MgMn2Pd3 (P4/mmm) was studied in r²SCAN, where its formation enthalpy equals -0.57 eV per atom.
Within r2SCAN+rVV10, VRhBi (F-43m, no. 216) is found to have a formation enthalpy of -0.12 eV per atom.
ScAuSi (F-43m, no. 216) was studied in r²SCAN, where its formation enthalpy equals -0.74 eV per atom.
RbTiCdAs2 (Pmmn, no. 59) was studied in r²SCAN, where its formation enthalpy equals -0.66 eV per atom.
Within r²SCAN, Mn2FeCuN (P4/mmm, no. 123) is found to have a formation enthalpy of -0.21 eV per atom.
Within r2SCAN+rVV10, FeSc2TaS6 (P3m1, no. 156) is found to have a formation enthalpy of -1.51 eV per atom.
NdAlBi2 (Pm, no. 6) was studied in r2SCAN+rVV10, where its formation enthalpy equals -0.56 eV per atom.
GaCrMoTe4 (P-1, no. 2) was studied in r2SCAN+rVV10, where its formation enthalpy equals -0.27 eV per atom.
BiP2O6F (P21/c, no. 14) was studied in r2SCAN+rVV10, where its formation enthalpy equals -2.28 eV per atom.
Within r²SCAN, Sc4BN5 (C2, no. 5) is found to have a formation enthalpy of -1.93 eV per atom.
GeB2Se5 (P42/mcm, no. 132) was studied in r2SCAN+rVV10, where its formation enthalpy equals -0.12 eV per atom.
Within r²SCAN, Sr5GeAs2 (Cmcm) is found to have a formation enthalpy of -1.06 eV per atom.
Cu2AuGe (Pmma, no. 51) was studied in r²SCAN, where its formation enthalpy equals 0.00 eV per atom.
Sr2TiVN4 (P4/nmm, no. 129) was studied in r²SCAN, where its formation enthalpy equals -1.43 eV per atom.
Hf2W4Co6Si (R-3m, no. 166) was studied in r²SCAN, where its formation enthalpy equals -0.18 eV per atom.
Ge2S5 (P-421c, no. 114) (no spin) was studied in r2SCAN+rVV10, where its formation enthalpy equals -0.28 eV per atom.
Within r2SCAN+rVV10, Cu2SiO3(SeO3) (P21/c, no. 14) is found to have a formation enthalpy of -1.45 eV per atom.
In experiments on Be3N2 (Ia-3), the formation enthalpy is -589.5 kJ/mol (298 K, Kubaschewski thermochemical tables). Within r2SCAN+rVV10, α-Be3N2 is found to have a formation enthalpy of -1.26 eV per atom.
Ba3Mn4Hg2As4 (P-3m1) was studied in r²SCAN, where its formation enthalpy equals -0.79 eV per atom.
LaZrO2 (P3) was studied in r²SCAN, where its formation enthalpy equals -2.90 eV per atom.
When GaCl3 (C2/m) is measured, the formation enthalpy is -525 kJ/mol (298 K, thermochemical tables). Within r²SCAN, GaCl3 (R-3c) is found to have a formation enthalpy of -1.16 eV per atom.
NiAlAsSe (P-3m1, no. 164) was studied in r2SCAN+rVV10, where its formation enthalpy equals -0.52 eV per atom.
Within r²SCAN, Hf2Nb3S2 (I4/mmm, no. 139) is found to have a formation enthalpy of -0.90 eV per atom.
Within r²SCAN, Cs3Ag3Bi2 (R-3m, no. 166) is found to have a formation enthalpy of -0.35 eV per atom.
Nb6Mn6Zn2GeSi3 (P-6, no. 174) was studied in r²SCAN, where its formation enthalpy equals -0.39 eV per atom.
ReFeNi2 (P4/mmm, no. 123) was studied in r²SCAN, where its formation enthalpy equals 0.16 eV per atom.
BaTi2Se5 (P21/m, no. 11) was studied in r²SCAN, where its formation enthalpy equals -1.53 eV per atom.
CuAsF5 (Cc, no. 9) was studied in r2SCAN+rVV10, where its formation enthalpy equals -2.03 eV per atom.
Within r²SCAN, K4BN2Cl (Fdd2, no. 43) is found to have a formation enthalpy of -0.93 eV per atom.
Within r2SCAN+U+rVV10, Nb2VO7 (P21/c, no. 14) is found to have a formation enthalpy of -2.80 eV per atom.
Measurements on Co3(AsO4)2 (phase not stated) find a formation enthalpy of -1864.3 kJ/mol (298.15 K). Within r2SCAN+U, Co3(AsO4)2 (Amm2) is found to have a formation enthalpy of -1.37 eV per atom.
Within r2SCAN+D4, AgAl4GeSb3 (P-43m, no. 215) is found to have a formation enthalpy of -0.06 eV per atom.